Computed values

formula & symmetry & case & observed & method & remark & result \\
\hline
bismuth nickelate & R3c & +1% uniaxial strain parallel to [0001] & - & GAM & - & strain energy per atom 0.281 meV atom⁻¹; stress along the uniaxial loading direction (positive for tension) 1.010 GPa \\
KPtH$_{3}$ & P6$_{3}$/mmc & in the KPdH$_{3}$ lattice & - & PBEsol & - & G$_{Hill}$ 16.61 GPa; Hill-averaged Young's modulus 43.02 GPa; C11 37.67 GPa; C12 15.04 GPa; C13 8.19 GPa; C33 265.0 GPa \\
B2Al2AsSb3 & Fmm2 & - & - & PET-OMat-S (machine-learned potential) & - & bulk modulus B$_{0}$ 71 GPa \\
ScCr2Si2 & I4/mmm & - & - & PBEsol & not the ground state & mass density 4.781 g cm⁻³; mean nearest-neighbour distance 2.445 Å; a-axis lattice constant 3.660 Å; lattice parameter c 10.64 Å; average of the 16 shortest interatomic distances from the Sc site 3.033 Å \\
Ba$_{2}$Rh$_{2}$Zn & Immm & - & - & PBEsol & - & average volume per atom 23.4 Å³ per atom \\
MoIrNi & P2$_{1}$/m & - & - & MACE-MPA-0 (machine-learned potential) & - & G$_{Hill}$ 116.5 GPa; Hill-averaged Young's modulus 303.8 GPa; Poisson's ratio ν$_{H}$ in the Hill approximation 0.304; longitudinal wave speed c$_{L}$ in a polycrystal 5.421 km s⁻¹; transverse elastic wave velocity in the polycrystal 2.877 km s⁻¹; elastic-constant Debye temperature T$_{D}$ 400.6 K \\
CaSn$_{2}$Cd$_{3}$O$_{6}$ & P4mm & - & - & r²SCAN+D3(BJ) & - & calculated energy gap 0.00 eV \\
KScSe$_{2}$ & P4/mbm & - & - & r2SCAN & doubtful: the cell is unstable against strain in DFT & C11 47.76 GPa; C12 4.53 GPa; C13 1.92 GPa; C33 115.8 GPa; C44 -5.71 GPa \\
Cs$_{2}$SrSnGeTe$_{4}$ & Cm & - & - & PBEsol & - & enthalpy of formation -0.84 eV atom⁻¹ \\
CaInI3 & R3m & - & - & vdW-DF3-opt1 & - & enthalpy of formation -1.40 eV atom⁻¹ \\
Ag$_{2}$AuAl & P4/mmm & - & - & PBEsol & - & a-axis lattice constant 2.907 Å; lattice parameter c 7.724 Å; mass density 11.18 g cm⁻³; mean nearest-neighbour distance 2.784 Å \\
HfMnCoRh & F-43m & +0.5% uniaxial strain along [001] & - & r2SCAN & - & calculated energy gap 0.00 eV \\
C$_{11}$H$_{8}$BrN$_{3}$O & P$\bar{1}$ & pressure: 3 GPa & - & RS-DDH & - & calculated direct band gap 4.048 eV \\
Au$_{2}$HPSe$_{4}$ & P1 & - & - & PBEsol & - & directionally averaged hole effective mass (harmonic mean) 0.650 m0 \\
AgIn$_{5}$ & Cmmm & (100)-plane biaxial strain: -1.6% & - & r2SCAN & - & calculated energy gap 0.00 eV \\
ZrGe$_{3}$O$_{8}$ & C2/m & - & - & LDA & - & calculated direct band gap 2.128 eV \\
C$_{28}$H$_{12}$F$_{4}$N$_{4}$O$_{2}$S$_{2}$ & P$\bar{1}$ & pressure: 1 GPa & - & PBEsol+D3 & doubtful: the gap is so narrow that the bands may be inverted & directionally averaged hole effective mass (harmonic mean) 1.558 m0 \\
C4H10Se & P21 & at 2 GPa & - & HSE06+D3(BJ) & doubtful: the cell isn't fully relaxed & calculated energy gap 4.51 eV \\
Ni7AlGe2 & I4/mmm & -0.75% biaxial strain in the (001) plane & - & r2SCAN & - & average volume per atom 12.2 Å³ per atom \\
Fe$_{3}$Pt & Pm$\bar{3}$n & moments aligned in the same direction & Fe3Pt (Pm-3m): ordered moment 2.7 μB (for Fe) & BEEF-vdW & - & average DOS within approximately ±0.2 eV of the Fermi level 0.832 states/eV per atom; spin polarisation in the vicinity of the Fermi level -68.12 %; maximum site-projected spin moment 2.806 μB \\
Sb$_{2}$Ga$_{2}$Se$_{3}$Te$_{3}$ & P2/m & +5.4% [010]/[100] shear strain & - & LDA & - & average DOS within approximately ±0.2 eV of the Fermi level 0.347 states/eV per atom \\
LuBiK2F8 & P4/mmm & - & - & PBEsol & - & electron effective mass m* 0.64 m0 \\
Zr$_{2}$SnS$_{2}$Se$_{4}$ & P3m1 & - & - & rVV10 & - & average volume per atom 25.5 Å³ per atom \\
Ti$_{4}$MoRu$_{3}$ & P4/mmm & - & - & WC & - & average DOS within approximately ±0.2 eV of the Fermi level 0.623 states/eV per atom \\
AgCu$_{8}$ & R$\bar{3}$ & - & - & EAM (force field) & without LO-TO splitting & ω$_{max}$(Γ) 233 1/cm \\
CaPdO$_{3}$ & P6$_{3}$/mmc & - & - & LDA & - & directionally averaged hole effective mass (harmonic mean) 1.917 m0 \\
Ca$_{2}$ScPt$_{7}$P$_{3}$ & I$\bar{4}$m2 & - & - & r2SCAN & - & a-axis lattice constant 4.040 Å; lattice parameter c 27.15 Å; mass density 11.87 g cm⁻³; mean nearest-neighbour distance 2.528 Å \\
InBi$_{2}$ & P6/mmm & -0.8% uniaxial strain parallel to [1$\bar{1}$00] & - & r2SCAN & doubtful & mean Fermi speed 10.66 10⁵ m/s \\
tungsten diarsenide & Cmc2$_{1}$ & - & - & PBEsol & - & average DOS within approximately ±0.2 eV of the Fermi level 0.211 states/eV per atom \\
KNaSr$_{2}$Cl$_{6}$ & R3 & -2.4% (10$\bar{1}$0) biaxial strain, out-of-plane dimension fixed & - & mBJ & - & calculated energy gap 8.05 eV \\
Mn$_{2}$Rh$_{3}$Ge & P$\bar{3}$m1 & pressure: 6 GPa & - & PBEsol & - & bulk modulus B$_{0}$ 247 GPa \\
Hg$_{7}$In & Fm$\bar{3}$m & - & - & PET-OMat-S (machine-learned potential) & - & average volume per atom 28.6 Å³ per atom \\